Calculated properties

We ran r2SCAN, at 300 K with vibrations on WScMgNaO₆ (space group P2₁) and found that its volume at 300 K with vibrations by r2SCAN is 10.94 Å³ per atom.
When Ti₃NaN₄ (space group R3̄m) is calculated with r2SCAN, at 300 K with vibrations, the volume at 300 K with vibrations by r2SCAN is 10.47 Å³ per atom.
When TiGeO₄ (space group Cmmm) is calculated with r2SCAN, at 300 K with vibrations, the volume at 300 K with vibrations by r2SCAN is 9.99 Å³ per atom.
When BeSiN₂ (space group P4̄m2) is calculated with r2SCAN, at 300 K with vibrations, the volume at 300 K with vibrations by r2SCAN is 8.37 Å³ per atom. Experiment gives BeSiN2 (Pna21) a volume of 8.36 Å³/atom (diffraction).
We ran r2SCAN+rVV10, at 300 K with vibrations on Mg2Hf3Ta2N8H2 (space group R-3m) and found that its volume at 300 K with vibrations by r2SCAN is 10.48 Å³ per atom.
When Al₂CuAgS₄ (space group I4̄) is calculated with r2SCAN, at 300 K with vibrations, the volume at 300 K with vibrations by r2SCAN is 19.94 Å³ per atom.
We ran r2SCAN, at 300 K with vibrations on Ir₂Ho (space group Fd3̄m) and found that its volume at 300 K with vibrations by r2SCAN is 17.75 Å³ per atom. In the lab, it shows a volume of 17.60 Å³/atom (diffraction).
When SnLu₆Sr₆Rb₈Te₇O₄₂ (space group R3̄) is calculated with r2SCAN, at 300 K with vibrations, the volume at 300 K with vibrations by r2SCAN is 13.95 Å³ per atom.
We ran r2SCAN, at 300 K with vibrations on Th₃P₂N₂ (space group R3̄m) and found that its volume at 300 K with vibrations by r2SCAN is 21.81 Å³ per atom.
When Zr6Ta2NbC2N7 (space group P63mc) is calculated with r2SCAN, at 300 K with vibrations, the volume at 300 K with vibrations by r2SCAN is 11.77 Å³ per atom.
We ran r2SCAN, at 300 K with vibrations on spinel Sc₂ZnS₄ and found that its volume at 300 K with vibrations by r2SCAN is 20.82 Å³ per atom.
When Na19Sm13Bi8O40 (space group P1) is calculated with r2SCAN+rVV10, at 300 K with vibrations, the volume at 300 K with vibrations by r2SCAN is 14.99 Å³ per atom.